Simulation summary

[DFT-PBEsol] In2Te5 in I4/m, No. 87: volume per atom = 33.2 Å^3/atom [observed: In2Te5 (C2/c): volume 35.19 Å³/atom (diffraction)]
[PET-MAD-S 1.6 (machine-learned potential)] InGa3Al2Sb6 in Cm: volume per atom = 30.1 Å^3/atom
[DFT (LDA)] Ti2CN in R-3m, No. 166, +1.5% biaxial strain in the (0001) plane: volume per atom = 9.6 Å^3/atom
[DFT-r2SCAN] ScInAl2O6 in P-3m1, No. 164: volume per atom = 10.6 Å^3/atom
[DFT-r2SCAN] La5Pb3 in P6_3/mcm, No. 193, +2.4% biaxial strain in the (0001) plane: volume per atom = 36.4 Å^3/atom
[EAM (force field)] Fe2CoPd2Ni3 in C2/m, +0.8% biaxial strain in the (010) plane: volume per atom = 12.4 Å^3/atom
[PET-OMat-S (machine-learned potential)] S in P3_121, No. 152: volume per atom = 34.2 Å^3/atom [observed: S (Fddd): volume 25.52 Å³/atom (diffraction)]
[DFT-r2SCAN] Hf3Nb2N5 in R-3m, No. 166, +1% uniaxial strain along [1-100]: volume per atom = 11.2 Å^3/atom
[DFT-PBE] MnFe2Ge2 in Pbcm, No. 57: volume per atom = 13.4 Å^3/atom
[DFT-PBEsol] Pb2SnTiO6 in Amm2, No. 38, -0.5% biaxial strain in the (001) plane: volume per atom = 13.1 Å^3/atom
[DFT-PBEsol] LiLaAg4Ge4 in P4mm: volume per atom = 20.1 Å^3/atom
[SevenNet-l3i5 (machine-learned potential)] FeNiO2 in C2/m, +1% uniaxial strain along [010] (remark: doubtful: it relaxed to a cell whose proportions differ from the given one's by over 8%): volume per atom = 10.2 Å^3/atom